## MgS (P63mc)
MACE-MPA-0 (machine-learned potential) results
V/N: 23.2 Å3/atom
experimental value: MgS (Fm-3m): volume = 17.61 Å³/atom (diffraction)